Simulation summary

Q: What does PBEsol give for Va(Sb)^× (site 2 of 4) in AlIn5Sb6 (space group Pmm2) (24-atom supercell, elemental reference states) (remark: doubtful)?
A: The defect formation energy is 2.6 eV.

Task: estimate the PBEsol result for a NbVN2(110) slab (space group Cmc21) (7.9-Å-thick slab).
Answer: mean nearest-neighbour (NN) spacing 2.054 angstrom, slab thickness between the outermost nuclei 6.800 angstrom and smallest interatomic separation 2.022 angstrom

Task: estimate the PBE result for a neutral B vacancy in BP (space group I-4m2) (under +1.5% of biaxial strain in the (001) plane, 32-atom cell).
Answer: mean radial displacement of the defect's first coordination shell (positive outward) 0.043 angstrom and largest host-atom relaxation distance 0.050 angstrom

Task: estimate the r2SCAN result for Va(Zn)^× in ZnMg4O5 (space group R-3m) (40-atom supercell, elemental reference states).
Answer: defect formation energy 6.0 eV

Task: estimate the PBE result for a slab cut parallel to the (11-20) plane of TaN (tantalum(III) nitride) (≈7 Å thick, Ta → W substitution at the outermost Ta sites).
Answer: electronic density of states near the Fermi level (within about 0.2 eV) 0.518 states/eV per atom

Task: estimate the PBEsol result for Ti3SiO8 (space group Immm).
Answer: highest zone-center phonon frequency of the computed cell 824.8 cm^-1

Q: What does PBEsol give for CdZn3Cu4Ag4 (space group Pmm2)?
A: The average distance d_avg from Zn to the 16 nearest atoms is 3.022 angstrom.

Task: estimate the LDA result for a two-dimensional crystal of 2H-lanthanum(II) bromide (4 monolayers).
Answer: cleavage energy 0.1 J m-2

Task: estimate the PBEsol result for In3AlP3As (space group Amm2).
Answer: mass per unit volume 4.544 g cm⁻³, mean nearest-neighbour (NN) spacing 2.483 angstrom, lattice parameter along the a axis 4.116 angstrom, b-axis length 8.232 angstrom, unit cell dimension c 11.63 angstrom and average distance d_avg from In to the 4 nearest atoms 2.553 angstrom

Task: estimate the LDA result for a Si5C2Ge3(100) slab (space group I-4m2) (5.4-Å-thick slab).
Answer: vacuum work function 5.2 eV

Q: What does MACE-MPA-0 (machine-learned potential) give for YLuO3 (space group Cm)?
A: The θD from the mean sound velocity is 377.4 K.

Q: What does PW91 give for Mo substituting for Ru in Ru2CoNiAl4 (space group R-3m) (1 in 8) (remark: doubtful: it includes the strain energy of another functional's geometry)?
A: The ΔE_sub is 2.3 eV.

Q: What does PBE give for Al3In2ScN6 (space group P3m1)?
A: The elastic constant C33 is 261.4 GPa, the elastic constant C44 is 52.90 GPa, the highest zone-center phonon frequency of the computed cell is 775.9 cm^-1 and the excess enthalpy over a mechanical mixture of P3m1 InAlN2 and P3m1 ScAlN2 is 2.802 meV/atom.

Q: What does r2SCAN+rVV10 give for a NiCo(11-20) slab (space group R-3m) (6.1-Å-thick slab)?
A: The vacuum work function is 4.5 eV.

Q: What does BLYP give for the (110) surface of HfTaC2 (space group P4/mmm) (4.6 Å film)?
A: The vacuum work function is 2.6 eV.

Q: What does PET-OMat-S (machine-learned potential) give for Va(C)^× (site 4 of 5) in Sn2Si3C5 (space group R3m) (30-atom supercell, elemental reference states)?
A: The defect formation energy is 3.2 eV.

Task: estimate the HSE06 result for the (110) surface of CuTlSe2 (space group I-42d) (6.2 Å film).
Answer: ionization potential (IP) 5.5 eV

Q: What does PBEsol give for TiInAlMgN4 (space group P3m1)?
A: The electron effective mass is 0.79 m0.

Task: estimate the SevenNet-0+D3(BJ) (machine-learned potential) result for SnSi3O8 (space group P2).
Answer: transverse acoustic velocity vT in polycrystalline form 4.932 km/s and θD from the mean sound velocity 792.1 K

Q: What does LDA give for Ga2InScO6 (space group R3)?
A: The electron effective mass is 0.30 m0.

Task: estimate the HSE06 result for the (110) surface of ZrPtGe (space group F-43m) (4.3 Å film) (remark: doubtful: the step to a band edge, which was taken from another method's bands, may not hold here).
Answer: ionization potential (IP) 4.3 eV

As measured, GaAs0.4P0.6 (alloy, F-43m) has a band gap of 2.1 eV (300 K).
Q: What does PBEsol give for Ga5P3As2 (space group Cm)?
A: The calculated largest energy gap near the Fermi level is 1.026 eV and the calculated energy gap between occupied and unoccupied states is 1.026 eV.

Q: What does PBE give for a neutral Ga vacancy in CuPt-ordered AlGaAs2 (space group R3m) (28-atom cell) (remark: doubtful: the moment doesn't fit the electron count, so bands are partly filled on this k-mesh)?
A: The calculated largest energy gap near the Fermi level is 0.722 eV and the calculated energy gap between occupied and unoccupied states is 0.000 eV.

Q: What does PW91 give for beta-elemental tin (space group I41/amd)?
A: The electronic density of states near the Fermi level (within about 0.4 eV) is 0.510 states/eV per atom.